β-tridymite SiO2 (space group P6_3/mmc), +1.2% uniaxial strain along [11-20] | PET-OMAD-S (machine-learned potential) | mean atomic volume 17.2 Å³ per atom; vs expt.: unstrained SiO2 (P63/mmc): volume = 15.23 Å³/atom (diffraction)
orthorhombic Sn2LiC4 (space group Amm2) | DFT-PBEsol | N(E) within ~0.2 eV of E_F 0.276 states/eV per atom
NaLaCu10 (space group P6/mmm) | optB88-vdW | N(E) within ~0.4 eV of E_F 0.405 states/eV per atom
monoclinic TiSiN2O (space group Cc) | DFT-PBE | mean atomic volume 14.4 Å³ per atom
rhombohedral ZrSi2N4 (space group R3m) | DFT-PBE (remark: doubtful) | direction-averaged hole mass m_h (harmonic mean) 0.950 m_e
monoclinic Sc2GeSiO7 (space group Cm), +2.4% biaxial strain in the (010) plane | GW (G₀W₀@PBE) | computed min. direct gap 6.897 eV
monoclinic AlScO3 (space group Cm), -3.6% uniaxial strain along [001] | DFT-PBEsol | mean atomic volume 10.9 Å³ per atom; vs expt.: unstrained AlScO3 (Pnma): volume = 9.30 Å³/atom (diffraction)
orthorhombic ordered Sn0.5Ge0.5O2 (space group Cmmm), +2% biaxial strain in the (001) plane, other dimensions held | CHGNet 0.3.0 (machine-learned potential) (remark: without LO-TO splitting) | maximum zone-center phonon frequency (no LO-TO splitting) 679 cm⁻¹